First-principles data

## CSe₂TaW (P3m1)
HSE06+D3(BJ) results
atomic volume: 15.6 Å^3/atom

## AsF₅Na₂ (I4mm)
SCAN+rVV10 results
atomic volume: 12.7 Å^3/atom

## HgI (I4/mmm)
PET-OMAD-S+D3(BJ) (machine-learned potential) results
remark: doubtful: it relaxed to a cell whose proportions differ from the given one's by over 8%
atomic volume: 31.3 Å^3/atom
lab value: volume = 35.39 Å³/atom (diffraction)

## N₂SiZn (I4̄2d)
r2SCAN results
atomic volume: 10.2 Å^3/atom

## Rh3Cu6In2Sn (C2/m)
r2SCAN results
atomic volume: 14.2 Å^3/atom

## BaZn (Pm-3m)
BLYP results
remark: doubtful: it relaxed to a cell whose proportions differ from the given one's by over 8%
atomic volume: 32.0 Å^3/atom

## C₂Ir (Immm)
r2SCAN results
atomic volume: 10.1 Å^3/atom

## InAl3N3As (Pm), at 4 GPa
HSE06 results
atomic volume: 13.6 Å^3/atom

## ScAgSe2 (R3m)
r2SCAN results
atomic volume: 23.8 Å^3/atom

## AlC₂MgV₄ (P6̄m2)
r2SCAN results
atomic volume: 12.5 Å^3/atom

## CSc₄Se₃ (Cmmm)
r2SCAN results
atomic volume: 18.5 Å^3/atom

## Sr2ZnCuAs2 (P-6m2)
SCAN results
atomic volume: 23.0 Å^3/atom

## GeIrSi (Pmn2₁)
r2SCAN results
atomic volume: 16.4 Å^3/atom

## InMnTi₂ (Cmmm)
r2SCAN results
atomic volume: 15.9 Å^3/atom

## HfHgLaSb₃ (P2₁/m)
r2SCAN results
atomic volume: 27.7 Å^3/atom

## LiO (P4₂/mnm), at 6 GPa
r2SCAN results
atomic volume: 8.6 Å^3/atom
lab value: LiO (P63/mmc) at ambient pressure: volume = 8.47 Å³/atom (diffraction)

## Mg₅SSe₄ (I4/mmm)
SevenNet-l3i5 (machine-learned potential) results
atomic volume: 20.3 Å^3/atom

## CdInRh (Imma)
HSE06 results
atomic volume: 20.9 Å^3/atom

## Al₃AsSb₂ (I4̄m2), +1.5% uniaxial strain along [001]
r2SCAN results
atomic volume: 27.4 Å^3/atom

## LiSO3F (C2/m), -1.5% biaxial strain in the (001) plane
CHGNet 0.3.0+D3(BJ) (machine-learned potential) results
atomic volume: 12.0 Å^3/atom
lab value: unstrained LiSO3F (C2/m): volume = 13.50 Å³/atom (diffraction)

## Ag₄GeSe₆Si (Cm)
SevenNet-l3i5 (machine-learned potential) results
atomic volume: 26.2 Å^3/atom

## Hf₂IrMn (I4/mmm)
r2SCAN+rVV10 results
atomic volume: 16.3 Å^3/atom

## Ge₂Si₅Sn (Pmm2)
GFN1-xTB (tight binding) results
atomic volume: 23.7 Å^3/atom

## Mo₂V₃ (R3̄m), at 12 GPa
HSE06 results
atomic volume: 13.3 Å^3/atom

## Cl₄K₂Pt (P4/mmm)
PET-MAD-S 1.6 (machine-learned potential) results
atomic volume: 28.9 Å^3/atom
lab value: volume = 29.23 Å³/atom (diffraction)

## MgO₂ (Pa3̄), +1.5% uniaxial strain along [001]
HSE06 results
atomic volume: 9.5 Å^3/atom

## Cu₂SnTe₃ (Imm2), -1.6% biaxial strain in the (001) plane
PET-MAD-S 1.6 (machine-learned potential) results
atomic volume: 28.4 Å^3/atom

## AlH₂N (Cm)
HSE06+D3(BJ) results
atomic volume: 9.5 Å^3/atom

## TaTi₅ (P6̄2m)
EAM (force field) results
atomic volume: 17.8 Å^3/atom

## Pd₃Se₄V (P4̄3m)
vdW-DF-cx results
atomic volume: 23.7 Å^3/atom

## BaPt (P6₃/mmc)
PBEsol results
atomic volume: 29.1 Å^3/atom
lab value: volume = 30.01 Å³/atom (293 K, diffraction)

## AlGa₃Ge₂Rb₄Si₂ (Imm2), +2.4% uniaxial strain along [001]
r2SCAN results
atomic volume: 30.4 Å^3/atom